Computed values

| crystal | space group | case | functional | remark | result | experiment |
|---|---|---|---|---|---|---|
| YZr₂N₃ | P-3m1 | - | HISS | - | average DOS within approximately ±0.2 eV of the Fermi level 0.205 states/eV per atom; Voigt–Reuss–Hill shear modulus 173.4 GPa; polycrystalline Young's modulus (Hill) 422.0 GPa; elastic constant C11 468.4 GPa; elastic constant C12 123.5 GPa; elastic constant C13 144.9 GPa | - |
| K₂MnI₅Br | I4mm | - | HSE06 | - | volume per atom 39.2 Å³/atom | - |
| Be₃Hg₂ZnTe₆ | P3m1 | - | PBEsol | - | bulk modulus B0 50 GPa | - |
| Ca₂AsH | P-3m1 | - | HSE06 | without LO-TO splitting | top zone-centre optical mode 502 1/cm | - |
| ordered Ta₂W₀.₅Mo₀.₅Pt | Amm2 | - | PET-OMAD-S (machine-learned potential) | - | formation energy from the elements -0.34 eV per atom | - |
| Mg₂CdHgZn₂Te₆ | P2 | - | PET-OMat-S (machine-learned potential) | - | volume per atom 29.8 Å³/atom | - |
| Sc2MgS4 | R3m | - | HSE06 | - | volume per atom 22.7 Å³/atom | Sc2MgS4 (Fd-3m): volume = 21.43 Å³/atom (diffraction) |
| Sc₂CH₂ | P-3m1 | keeping the Sc₂CF₂ lattice | LDA | - | lowest ω_opt(Γ) (< 0 if imaginary) 200.3 1/cm | - |